formula  symmetry  case  observed  method  remark  result
Nb₃In  #123  (110)-oriented surface, 4.8 Å thick film  -  HSE12s  doubtful: it includes the strain energy of another functional's geometry  E_surf 1.89 J/m²
NiAg7Al8  Pm-3m  -  -  GAM  doubtful: the cell and its end members may not have kept one structure  NiAl–AgAl mixing energy (Pm3̄m endmembers as reference) 11.84 meV atom⁻¹
Ti₃TaRu₄  #123  neutral tantalum-on-titanium antisite defect (8-fold site), vs. pure elements, 32 atoms/cell  -  DFT-PBEsol  -  energy of formation 0.87 eV
CaAuPb₂  #129  -  -  DFT (LDA)  -  DOS near EF (about ±0.4 eV) 0.479 states/eV per atom
La6RhSb2  P31m  Bi substituting for Sb, 1 in 6  -  DFT-r2SCAN  -  DOS near EF (about ±0.4 eV) 1.110 states/eV per atom
Si₃CN₄  #6  -  -  DFT-HSE06  -  mean separation ⟨d⟩ between carbon and its 4 closest neighbors 1.648 Å; mean separation ⟨d⟩ between silicon and its 4 closest neighbors 1.836 Å
TiTaNb₂C₃  #160  (112̄0)-oriented surface, 4.7 Å thick film  -  DFT-HSE06  -  computed energy gap 0.00 eV
YGaF₆  #225  -  -  optB88-vdW  -  computed largest energy gap near the Fermi level 6.654 eV; computed ε(lowest unoccupied) − ε(highest occupied) 6.654 eV
Ta2Co3Si  P63/mmc  (10-10) surface, 12.5 Å film  -  DFT-PBEsol  -  work function φ 4.60 eV
FeB-type TiSi  #62  -  -  BEEF-vdW  -  DOS near EF (about ±0.4 eV) 0.423 states/eV per atom
LiDySe₂  #166  neutral lithium vacancy, supercell size: 28 atoms  -  DFT-PBEsol  -  mean radial shift ⟨Δr⟩ of the defect's first neighbours (negative if inward) 0.054 Å; displacement d_max of the most displaced host atom 0.055 Å
CsTlCl₂  #160  -  -  DFT-r2SCAN  -  computed largest energy gap near the Fermi level 3.990 eV; computed ε(lowest unoccupied) − ε(highest occupied) 3.990 eV
GaAlS₂Se  #8  (010)-oriented surface, 9.3 Å thick film  -  r2SCAN+rVV10  doubtful: the cells may differ in a second way, such as a distortion that only some of them made, so their differences needn't come from the stated change  electron affinity χ 3.84 eV
Y4CNO2  I4/mmm  neutral Y vacancy (next to 1 C, 1 N and 4 O), 32-atom cell, from the pure elements  -  DFT-r2SCAN  -  energy of formation 2.26 eV
Mg₃In  #194  neutral indium-on-magnesium antisite defect, 24-atom supercell, In-rich conditions  -  DFT-r2SCAN  -  energy of formation -0.13 eV
SnTiO₃  #11  (010)-oriented surface, 3.7 Å thick film  bulk SnTiO3 (R-3): band gap 1.82 eV (powder, diffuse reflectance)  DFT-r2SCAN  -  computed energy gap 3.13 eV
Cd₃ZnSe₃Te  #160  substitutional arsenic on the tellurium site, 1-in-4 replacement  -  DFT-r2SCAN  -  substitutional energy 1.64 eV
Zr₆CO  #155  -  -  SOGGA  -  DOS near EF (about ±0.4 eV) 0.798 states/eV per atom
ZrICl  #12  -  -  HISS  -  computed minimum direct band gap 1.229 eV
AgCu₃Al₆  #156  substitutional mercury on the aluminum site (site 2 of 6), 1-in-18 replacement  -  DFT-HSE06  -  DOS near EF (about ±0.4 eV) 0.251 states/eV per atom
Sr₂TeS  #123  -  -  DFT-PBEsol  -  frequency of the highest optical mode at Γ in the computed cell 170.6 1/cm; SrTe–SrS mixing energy (Fm3̄m endmembers as reference) 101.2 meV atom⁻¹
Al₇P₂AsSb₄  #160  substitutional tin on the antimony site (site 1 of 4), 1-in-16 replacement  -  DFT-r2SCAN  -  substitutional energy 1.23 eV
Mo2WVSe5Te3  Pm  -  -  LAK  -  computed energy gap 0.00 eV
TaNiGa  #187  -  -  PET-OMat-S (machine-learned potential)  -  c44 80.35 GPa; Poisson's ratio νH in the Hill approximation 0.291; aggregate compressional wave velocity VP 4.939 km/s; polycrystalline transverse sound velocity 2.680 km/s; Debye temperature from elastic constants 366.0 K